First-principles data

Crystal & Space group & Case & Theory & Remark & net magnetic moment μ [μB/atom] & experimental value \\
\hline
As4 Fe3 Mn8 Ni1 & P$\bar{4}$3m & - & r2SCAN & doubtful & 0.87 & - \\
SrRuO3 & Imma & - & OFR2 & - & 0.39 & SrRuO3 (Pnma): net moment = 0.324 μB/atom (roughly, extrapolated to 0 K, by SQUID magnetometry, on a single crystal) \\
Cr1 N5 Nb4 & I4/m & - & PBEsol & - & 0.25 & - \\
(010) sodium nickel dioxide surface & P2$_1$/c & t$_{film}$ = 4.5 Å & PBEsol & - & 0.21 & - \\
La3FeAl3Si2 & P-62m & (10-10) surface, 6.1 Å film & PBEsol & - & 0.14 & - \\
TlNiGaF6 & P312 & (11-20) surface, 10.4 Å film & PBEsol & - & 0.22 & - \\
(11$\bar{2}$0) Cs1 Pr1 S2 surface & R$\bar{3}$m & t$_{film}$ = 8.4 Å & HSE06 & - & 0.50 & - \\
(100) Ni3 Rh1 surface & Pmmn & t$_{film}$ = 8.2 Å & GAM & - & 0.86 & - \\
Hf3 Mn1 Sc3 Se1 Te1 & P$\bar{6}$ & - & PBEsol & - & 0.07 & - \\
Al2 Co1 Rh1 & P4/mmm & - & PBEsol & - & 0.02 & - \\
(11$\bar{2}$0) Co1 F6 Mg1 Sn1 surface & P312 & t$_{film}$ = 8.0 Å & PBEsol & - & 0.33 & - \\
Ba1 Cu2 O14 Si4 Sr3 & Cm & - & r²SCAN0 & - & 0.08 & - \\
Co2 Ni2 Pt1 & - & (001) slab, ~8 Å thick ({110} of the parent tetragonal lattice) & HISS & doubtful: the run may have ended in a false, metastable or unconverged electronic or spin state & 1.25 & - \\
(11$\bar{2}$0) Co2 Y1 Zn1 surface & R3m & t$_{film}$ = 4.0 Å & PBEsol+SOC & - & 0.41 & - \\
(110) Fe4 Ga1 Ti3 surface & P4/mmm & t$_{film}$ = 10.3 Å & r2SCAN & doubtful & 0.42 & - \\
Fe1 Mn2 Ni1 & I$\bar{4}$m2 & - & SOGGA & doubtful & 0.51 & - \\
(311) bcc elemental chromium surface & - & t$_{film}$ = 3.8 Å & PBEsol & doubtful & 0.45 & - \\
Eu1 F1 Sb1 Zn1 & - & (100) slab, approximately 8 Å thick, with P on the outermost Sb sites & r2SCAN & - & 1.75 & - \\
Al2 B1 Fe6 & P$\bar{6}$2m & - & MS-B86bl & - & 1.48 & - \\
Fe4 Mn5 Ni1 Pd2 Pt4 & P2/m & - & HSE06 & not the ground state & 2.28 & - \\
Ru1 Si1 Zn2 & - & (10$\bar{1}$0) slab, ~10 Å thick, indexed on the ordered crystal's axes, outermost Ru replaced by Fe & r2SCAN & - & 0.20 & - \\
(110) Heusler Ni$_2$MnSn surface & - & t$_{film}$ = 8.4 Å & PBEsol & - & 1.06 & - \\
Al1 Ce1 & - & (110) slab, approximately 9 Å thick, with Y on the outermost Ce sites & r2SCAN & - & 0.49 & - \\
Co2 Ge1 La1 N1 & Cmcm & - & HSE06 & doubtful: the cell isn't fully relaxed & 0.83 & - \\
Mn2Ag2AsS6 & C2/m & - & LDA & not the ground state & 0.40 & - \\
(110) dimanganese arsenide surface & F$\bar{4}$3m & t$_{film}$ = 5.8 Å & PBEsol & doubtful & 0.23 & - \\
(10$\bar{1}$0) Co2 Ir2 Ru1 surface & P$\bar{3}$m1 & t$_{film}$ = 9.2 Å & mBEEF & - & 0.79 & - \\
(010) Co1 Cr1 P1 surface & Pnma & t$_{film}$ = 3.5 Å & PBEsol & - & 0.86 & - \\
V2Fe2PtNi3 & I4mm & - & r2SCAN & - & 0.91 & - \\
Ge1 Mn4 S8 & - & (001) slab, ~14 Å thick, indexed on the ordered crystal's axes & PBEsol & - & 0.29 & - \\
Pt2 S3 Se3 V1 & Cm & - & HSE06+D3(BJ) & - & 0.11 & - \\
MnP-type iron monoarsenide & Pnma & - & BEEF-vdW & not the ground state & 0.25 & - \\